orthorhombic Mg$_2$InPN$_4$ (#31) | HSE | theoretical least direct gap 3.24 eV
CrB-type vanadium monoboride(131) slab (#63) | GGA-PBEsol | work function 3.88 eV
monoclinic Na$_6$Ni$_3$MnSb$_2$O$_{12}$ (#3) | r²SCAN+U (remark: the magnetic order is undecided) | largest atomic moment 4.25 μB | magnetisation 0.13 T | lead of parallel spins over the best other order -1 meV per magnetic atom
N1 Pb1 Ti3 (Cmcm, No. 63) | r²SCAN, with independent particles | film's extinction coefficient k at 365 nm 2.48 | film's refractive index n at 365 nm 2.65
orthorhombic intermetallic Ho$_2$Ni$_2$Al(013) slab (#71), NSP calculation | r²SCAN | work function 3.45 eV
rhombohedral Ga$_3$O$_3$(PO$_4$) (#160) | r²SCANh (remark: without LO-TO splitting) | highest zone-center phonon 1156 cm-1
cubic copper tin sulfide CuSn$_4$S$_8$ (#216) | r²SCAN | width of the clear window above the lowest plasmon 0.60 eV | width of the hyperbolic range of photon energy 0.00 eV | chroma C* 3 | lightness L* 57 | redness a* -1 | yellowness b* -3
trigonal magnesium zinc oxide MgZnO$_2$ (#156) | r²SCAN with independent particles and HSE06's gap | Abbe number 25.3 | spread of the onset of absorption between polarisations 0.25 eV | electronic permittivity by independent particles 3.14 | limiting solar efficiency of a film 500 nm thick 1.1 % | absorption coefficient at 589 nm 0.00 per μm
orthorhombic cesium yttrium zinc telluride CsYZnTe$_3$ (#63) | derived from AMSET without the carriers' screening of phonons (r²SCAN's bands fitted to HSE06's, with spin-orbit coupling), and from the phonons' Boltzmann equation (r²SCAN+rVV10) | peak figure of merit with holes at 900 K for the lattice scaled from 300 K 0.62
Sr2YSbO6 (Fm-3m) | r²SCAN | formation energy -2.90 eV/atom
ZnTiF6 (R-3) | r²SCAN | shear modulus 29 GPa | Young's modulus 59 GPa
Na7Ti13O26 (P-1) | r²SCAN (remark: the magnetic order is undecided) | largest atomic moment 0.52 μB | magnetisation 0.15 T | lead of parallel spins over the best other order 1 meV per magnetic atom
hexagonal titanium platinum carbide Ti$_3$PtC$_2$ (#194) | Meep, on r²SCAN | wire-grid extinction ratio at 365 nm 32.3 dB | wire-grid transmittance at 365 nm 65 %
Mn2GaPaO6 (R3) | HSE | theoretical band gap 3.70 eV
sillimanite (Al$_2$SiO$_5$) (#62), (010) surface plane | r²SCAN+rVV10 | ionization potential 8.26 eV
PtSeO4 (C2/c) | r²SCAN | bulk modulus 29 GPa
tetragonal TaSiAs (#129), gap: HSE06, wavelength: 365, period: 100, width: 30, height: 200 | r²SCAN, with independent particles | film's refractive index n at 365 nm 3.73 | film's extinction coefficient k at 365 nm 3.03
cubic intermetallic MgCu$_4$In (#216) | linear response in r²SCAN | electron-phonon coupling λ 0.37
orthorhombic scandium ruthenium telluride Sc$_7$Ru$_2$Te$_2$ (#44) | r²SCAN (remark: the magnetic order is undecided) | largest atomic moment 0.38 μB | magnetisation 0.00 T | size of the spin polarisation at Fermi level 0.00 % | lead of parallel spins over the best other order -2 meV per magnetic atom
cubic platinum antimonide Pt$_7$Sb (#225) | linear response in r²SCAN | electron-phonon coupling λ 0.68
rhombohedral zinc aluminum telluride Zn$_3$Al$_2$Te$_6$ (#146) | r²SCAN | volume 30.4 Å³/atom
tetragonal scandium tungsten carbide ScWC$_2$ (#141) | anisotropic Eliashberg theory in PBEsol | superconducting temperature by anisotropic Eliashberg theory 7.1 K
X2-scandium oxyorthosilicate | r²SCAN+rVV10 | magnetic moment 0.00 μB/atom
monoclinic intermetallic AcCdIn (#12) | r²SCAN | density 8.36 g/cm³ | energy above competing phases 9 meV/atom | cohesive energy 2.88 eV/atom | states at Fermi level 0.51 per eV per atom
ScNi4As2 (P42/mnm) | r²SCAN | phonon-limited resistivity at 300 K along the best direction in r2SCAN, with any correction for spin-orbit coupling 21.32 μΩ cm
orthorhombic gallium aluminum nitride GaAl$_2$N$_3$ (#36) | r²SCAN | volume 10.7 Å³/atom
monoclinic Rb$_2$In$_2$As$_2$O(001) slab (#12) | r²SCAN+rVV10 | surface energy 0.28 J/m2
VMn2B4 (Immm) | r²SCAN | magnetic moment 0.65 μB/atom
tetragonal Mg$_3$AlSbO$_7$ (#107) | r²SCAN | formation energy -2.25 eV/atom
Cs10Mo6N15 (R-3c) | HSE | magnetic moment 0.03 μB/atom
Na3SbO4 (P2/c), (010) surface | r²SCAN | surface energy 0.71 J/m2
monoclinic niobium oxide Nb$_{12}$O$_{29}$ (#12) | r²SCAN | volume 14.1 Å³/atom [measured: volume = 13.96 Å³/atom (diffraction)]